ZnCr2O4 (space group I41/amd), neutral Cr vacancy, 28-atom cell by HSE06 (remark: doubtful) -> calculated widest gap near the Fermi level 1.597 eV
monoclinic ordered Ga0.5Al0.5As (space group Cm), point defect Bi_{As} (site 4 of 4), biaxial strain: -0.8%, strain plane: (100) ({0001} in the hexagonal basis), doping level: 1 in 16 by HSE06@PBE -> calculated widest gap near the Fermi level 1.258 eV, calculated gap between filled and empty levels 1.258 eV
orthorhombic ordered Ge0.75Si0.25O2 (space group Immm), neutral point defect Si_{Ge} (site 2 of 2), 36-atom simulation cell by HSE06@PBE -> calculated widest gap near the Fermi level 3.770 eV, calculated gap between filled and empty levels 3.770 eV
trigonal ordered MoS0.25Se1.75 (space group P3m1) by HSE06@PBE -> calculated widest gap near the Fermi level 1.144 eV, calculated gap between filled and empty levels 1.144 eV
hexagonal LiNbO2 (space group P6_3/mmc), neutral point defect V_{O}, 32-atom simulation cell by HSE03 -> calculated widest gap near the Fermi level 1.573 eV, calculated gap between filled and empty levels 1.573 eV
trigonal Sc2In3AlN6 (space group P3m1) by rev-vdW-DF2 -> calculated widest gap near the Fermi level 0.975 eV, calculated gap between filled and empty levels 0.975 eV
tetragonal Ba2ScTaO6 (space group P4/mmm), neutral point defect Sc_{Ba}, 30-atom simulation cell by r2SCAN -> calculated widest gap near the Fermi level 2.619 eV, calculated gap between filled and empty levels 0.000 eV; vs experiment: undoped Ba2ScTaO6 (Fm-3m): band gap 4.66 eV (powder, diffuse reflectance)
tetragonal Ge2CO2 (space group I-4m2), neutral point defect V_{O}, (001) biaxial strain ε = -0.5% (indexed on the ordered crystal's axes), 25 atoms per cell by PBE+D3(BJ) -> calculated widest gap near the Fermi level 1.276 eV, calculated gap between filled and empty levels 1.276 eV